First-principles data

Compound & Space group & Case & Functional & Remark & Result & observed \\
\hline
BiCuW2O8 & P-1 & - & r2SCAN+rVV10 & - & magnetic moment 0.0 μB per atom & - \\
Li2PtSn intermetallic & F-43m, cubic & - & DFT-PBE & - & density 8.47 g/cm³; energy above competing phases -107 meV/atom; cohesive energy 3.63 eV/atom; states at Fermi level 0.34 per eV per atom & - \\
holmium nickel telluride (Ho2NiTe2) & P-4m2, tetragonal & - & DFT (r2SCAN) & 4f moments left out & magnetic moment 0.0 μB per atom & - \\
H-Si-S-Si(O)-OCH3 dimer structure at an applied strain of +1% & - & - & DFT-PBE & - & strain and crowding energy 0.71 eV per dimer; ionisation energy 4.25 eV & - \\
Hg4SF6 & P42/nmc & ion: F, by: vacancy, directions: 3 & r2SCAN (on a learned potential's structures, which DFT didn't relax again where its forces were small, with any size correction from that potential's own relaxations) & - & migration barrier for F by vacancies in all three directions 0.26 eV & - \\
strontium rhodium boride (Sr2Rh5B4) & Fmmm, orthorhombic & - & DFT (r2SCAN) & - & volume 14 Å³ per atom & volume = 14.64 Å³/atom (diffraction) \\
Ti/ZnSe stack on (110) silicon (ZnSe thickness: 3 atomic layers) & - & - & our DFT code (LDA) & - & electron barrier 0.835 eV; work of separation 1.26 J/m² & - \\
LuPdAg2 & P4/mmm & - & DFT-PBEsol & - & formation energy -0.4 eV per atom & - \\
cesium lithium hydride (CsLiH2) & Fd-3m, cubic & - & DFT (r2SCAN) & - & magnetic moment 0.0 μB per atom & - \\
GaSb grown at 400 °C (anion share 0.8) with Zn at a doping level of 10^18.87 cm⁻³ & - & - & VASP (PBEsol with hybrid band edges) & - & log10 of the holes per cm³ 18.87; log10 of the compensating charge per cm³ 13.21; log10 of the solubility per cm³ 20.12; supersaturation -0.428 eV & - \\
Os(0001) surface under +2% strain at 25 °C and 100 Pa & - & - & our DFT code (PBE) & counted from water less hydrogen & energy of adsorbed O -0.21 eV & - \\
BaSrPtAl intermetallic & P3m1, trigonal & - & r2SCAN+rVV10 & - & volume 36 Å³ per atom & - \\